Calculated properties

With GGA-PBE, we obtain for ordered K0.5Na0.5Au (P4/mmm) a density of 7.043 g/cm³, a mean distance to the nearest neighbour of 3.156 Å, a lattice constant a of 3.776 Å, a lattice constant c of 7.540 Å and a mean distance from K to its 14 nearest neighbours of 3.615 Å.
With GGA-PBE, we obtain for TaWCN (P3m1) a density of 14.97 g/cm³, a mean distance to the nearest neighbour of 2.216 Å, a lattice constant a of 2.929 Å, a lattice constant c of 5.837 Å and a mean distance from W to its 6 nearest neighbours of 2.218 Å.
With GGA-PBE, we obtain for HfZrCN (P3m1) (3 + 3 superlattice) a density of 9.887 g/cm³, a mean distance to the nearest neighbour of 2.282 Å, a lattice constant a of 3.225 Å, a lattice constant c of 16.54 Å, a mean distance from N to its 6 nearest neighbours of 2.328 Å and a mean distance from C to its 6 nearest neighbours of 2.307 Å.
With rev-vdW-DF2, we obtain for PdBrCl (R-3m) (2 + 2 superlattice) a density of 5.476 g/cm³, a mean distance to the nearest neighbour of 2.587 Å, a lattice constant a of 3.752 Å, a lattice constant c of 33.09 Å, a mean distance from Br to its 3 nearest neighbours of 2.638 Å and a mean distance from Cl to its 3 nearest neighbours of 2.536 Å.
With r²SCAN, we obtain for ordered Ga0.75Al0.25Sb0.5As0.5 (Pmm2) (2 + 2 superlattice) a density of 5.063 g/cm³, a mean distance to the nearest neighbour of 2.543 Å, a lattice constant a of 4.187 Å, a lattice constant b of 8.373 Å, a lattice constant c of 11.78 Å and a mean distance from Sb to its 4 nearest neighbours of 2.624 Å.
With GGA-PBEsol, we obtain for FePdNiPt (P4/mmm) (2 + 2 superlattice) a density of 13.17 g/cm³, a mean distance to the nearest neighbour of 2.592 Å, a lattice constant a of 3.781 Å, a lattice constant c of 14.68 Å, a mean distance from Ni to its 12 nearest neighbours of 2.588 Å and a mean distance from Pt to its 12 nearest neighbours of 2.710 Å.
With GGA-PBE, we obtain for TiVGe2Si2 (P2) (2 + 2 superlattice) a density of 5.750 g/cm³, a mean distance to the nearest neighbour of 2.545 Å, a lattice constant a of 4.821 Å, a lattice constant b of 8.601 Å, a lattice constant c of 4.822 Å and a β of the conventional cell of 119.9 °.
With GGA-PBE, we obtain for HfZrAlAsTe2 (Pmm2) (1 + 1 superlattice) a density of 7.525 g/cm³, a mean distance to the nearest neighbour of 2.832 Å, a lattice constant a of 3.763 Å, a lattice constant b of 3.768 Å, a lattice constant c of 9.755 Å and a mean distance from Zr to its 8 nearest neighbours of 2.924 Å.
With PBE+D3(BJ), we obtain for NbWS2Se2 (Pm) (1 + 1 superlattice) a density of 7.220 g/cm³, a mean distance to the nearest neighbour of 2.472 Å, a lattice constant a of 5.705 Å, a lattice constant b of 3.289 Å, a lattice constant c of 12.40 Å and a β of the conventional cell of 99.54 °.
Calculations on ordered Si0.5Sn0.25Ge0.25 (Pmm2) (1 + 1 superlattice) with GGA-PBEsol yield a density of 4.296 g/cm³, a mean distance to the nearest neighbour of 2.422 Å, a lattice constant a of 4.058 Å, a lattice constant b of 6.680 Å, a lattice constant c of 7.058 Å and a mean distance from Ge to its 4 nearest neighbours of 2.449 Å.
With GGA-PBEsol, we obtain for Mg3O2Se (P-3m1) a density of 3.998 g/cm³, a mean distance to the nearest neighbour of 2.285 Å, a lattice constant a of 3.278 Å, a lattice constant c of 8.210 Å and a mean distance from Se to its 6 nearest neighbours of 2.579 Å.
With GGA-PBE, we obtain for ordered Hf0.5Zr0.5 (P-3m1) (2 + 2 superlattice) a density of 9.768 g/cm³, a mean distance to the nearest neighbour of 3.143 Å, a lattice constant a of 3.214 Å, a lattice constant c of 10.25 Å, a mean distance from Hf to its 12 nearest neighbours of 3.179 Å and a mean distance from Zr to its 12 nearest neighbours of 3.199 Å.
Calculations on Ta2NbVC4 (P-6m2) (1 + 1 superlattice) with GGA-PBE yield a density of 10.35 g/cm³, a mean distance to the nearest neighbour of 2.225 Å, a lattice constant a of 3.015 Å, a lattice constant c of 11.29 Å, a mean distance from Nb to its 6 nearest neighbours of 2.267 Å and a mean distance from V to its 6 nearest neighbours of 2.169 Å.
Calculations on AlGaCO (P3m1) (3 + 3 superlattice) with GGA-PBEsol yield a density of 4.366 g/cm³, a mean distance to the nearest neighbour of 1.937 Å, a lattice constant a of 3.257 Å, a lattice constant c of 15.49 Å, a mean distance from Ga to its 4 nearest neighbours of 1.998 Å and a mean distance from Al to its 4 nearest neighbours of 1.962 Å.
When PdSi (Pnma) is measured, the density is 7.62 g/cm³ (MnP type, X-ray density) and a = 5.617, b = 3.391, c = 6.153 Å (diffraction, on the paper's own axes). Calculations on MnP-type PdSi (Pnma) with GGA-PBEsol yield a density of 7.652 g/cm³, a mean distance to the nearest neighbour of 2.432 Å, a lattice constant a of 5.550 Å, a lattice constant b of 3.458 Å, a lattice constant c of 6.084 Å and a mean distance from Si to its 8 nearest neighbours of 2.569 Å.
With GGA-PBE, we obtain for Ag5CuIn2 (Pmm2) a density of 9.466 g/cm³, a mean distance to the nearest neighbour of 2.911 Å, a lattice constant a of 4.764 Å, a lattice constant b of 5.927 Å, a lattice constant c of 5.172 Å and a mean distance from In to its 12 nearest neighbours of 2.962 Å.
With DFT-LDA, we obtain for Zn2GeSe4 (I-42m) a density of 5.408 g/cm³, a mean distance to the nearest neighbour of 2.381 Å, a lattice constant a of 5.521 Å, a lattice constant c of 10.46 Å and a mean distance from Se to its 3 nearest neighbours of 2.398 Å.
With GGA-PBEsol, we obtain for AgAu (P3m1) (4 + 4 superlattice) a density of 15.05 g/cm³, a mean distance to the nearest neighbour of 2.864 Å, a lattice constant a of 2.870 Å, a lattice constant c of 18.85 Å, a mean distance from Ag to its 12 nearest neighbours of 2.867 Å and a mean distance from Au to its 12 nearest neighbours of 2.885 Å.
Calculations on Ga6As4BiSb (Pmn21) (2 + 2 superlattice) with GGA-PBE yield a density of 5.517 g/cm³, a mean distance to the nearest neighbour of 2.548 Å, a lattice constant a of 4.207 Å, a lattice constant b of 8.427 Å, a lattice constant c of 17.81 Å and a mean distance from Bi to its 4 nearest neighbours of 2.711 Å.
With DFT-LDA, we obtain for FeCoNi2B4 (Pmm2) (1 + 1 superlattice) a density of 7.566 g/cm³, a mean distance to the nearest neighbour of 1.929 Å, a lattice constant a of 2.830 Å, a lattice constant b of 2.977 Å, a lattice constant c of 7.176 Å and a mean distance from Fe to its 7 nearest neighbours of 2.095 Å.
Calculations on ordered Sn0.5Ge0.5Se0.5S0.5 (Pm) (2 + 2 superlattice) with GGA-PBE yield a density of 5.139 g/cm³, a mean distance to the nearest neighbour of 2.674 Å, a lattice constant a of 7.012 Å, a lattice constant b of 4.036 Å, a lattice constant c of 14.00 Å and a β of the conventional cell of 99.50 °.
With GGA-PBEsol, we obtain for PdPtGeSi (Pmn2_1) (2 + 2 superlattice) a density of 10.87 g/cm³, a mean distance to the nearest neighbour of 2.458 Å, a lattice constant a of 3.577 Å, a lattice constant b of 11.36 Å, a lattice constant c of 6.050 Å and a mean distance from Pt to its 10 nearest neighbours of 2.700 Å.
Calculations on ordered RuCoZnSi0.5Ge0.5 (P-4m2) (1 + 1 superlattice) with GGA-PBEsol yield a density of 9.500 g/cm³, a mean distance to the nearest neighbour of 2.493 Å, a lattice constant a of 4.083 Å, a lattice constant c of 5.782 Å, a mean distance from Ge to its 8 nearest neighbours of 2.518 Å and a mean distance from Si to its 8 nearest neighbours of 2.485 Å.
Calculations on TaMo (P4/nmm) (2 + 2 superlattice) with GGA-PBEsol yield a density of 14.03 g/cm³, a mean distance to the nearest neighbour of 2.746 Å, a lattice constant a of 3.185 Å, a lattice constant c of 6.459 Å, a mean distance from Mo to its 8 nearest neighbours of 2.746 Å and a mean distance from Ta to its 8 nearest neighbours of 2.797 Å.
Calculations on CuAu-ordered GaP0.5As0.5 with GGA-PBEsol yield a density of 4.775 g/cm³, a mean distance to the nearest neighbour of 2.388 Å, a lattice constant a of 3.923 Å, a lattice constant c of 5.545 Å and a mean distance from Ga to its 4 nearest neighbours of 2.402 Å.
Calculations on InAl2N2Sb (Imm2) with GGA-PBEsol yield a density of 5.338 g/cm³, a mean distance to the nearest neighbour of 2.142 Å, a lattice constant a of 3.134 Å, a lattice constant b of 12.11 Å, a lattice constant c of 5.221 Å and a mean distance from Al to its 3 nearest neighbours of 1.865 Å.
Calculations on Mo2S2TeSe (P3m1) (1 + 1 superlattice) with PBE+D3(BJ) yield a density of 6.621 g/cm³, a mean distance to the nearest neighbour of 2.480 Å, a lattice constant a of 3.264 Å, a lattice constant c of 12.57 Å, a mean distance from Se to its 3 nearest neighbours of 2.536 Å and a mean distance from Te to its 3 nearest neighbours of 2.707 Å.
With r²SCAN, we obtain for Ag2In5Sn (P4mm) a density of 7.983 g/cm³, a mean distance to the nearest neighbour of 3.071 Å, a lattice constant a of 3.222 Å, a lattice constant c of 18.21 Å and a mean distance from Ag to its 12 nearest neighbours of 3.091 Å.
Calculations on HfScN2 (P4/nmm) (2 + 2 superlattice) with GGA-PBE yield a density of 9.004 g/cm³, a mean distance to the nearest neighbour of 2.221 Å, a lattice constant a of 3.200 Å, a lattice constant c of 9.058 Å, a mean distance from Hf to its 6 nearest neighbours of 2.262 Å and a mean distance from Sc to its 6 nearest neighbours of 2.266 Å.
With GGA-PBE, we obtain for ordered GaSb0.5As0.5 (Pmn2_1) (4 + 4 superlattice) a density of 5.190 g/cm³, a mean distance to the nearest neighbour of 2.558 Å, a lattice constant a of 4.242 Å, a lattice constant b of 17.01 Å, a lattice constant c of 5.964 Å and a mean distance from Sb to its 4 nearest neighbours of 2.658 Å.
Calculations on ordered ZrSTe0.5Se0.5 (P3m1) with PBE+D3(BJ) yield a density of 5.237 g/cm³, a mean distance to the nearest neighbour of 2.628 Å, a lattice constant a of 3.706 Å and a mean distance from Zr to its 3 nearest neighbours of 2.544 Å.
With GGA-PBEsol, we obtain for ordered Sr0.5Ca0.5H2 (P4/nmm) (2 + 2 superlattice) a density of 2.515 g/cm³, a mean distance to the nearest neighbour of 2.403 Å, a lattice constant a of 3.940 Å, a lattice constant c of 11.21 Å, a mean distance from Ca to its 8 nearest neighbours of 2.373 Å and a mean distance from Sr to its 8 nearest neighbours of 2.463 Å.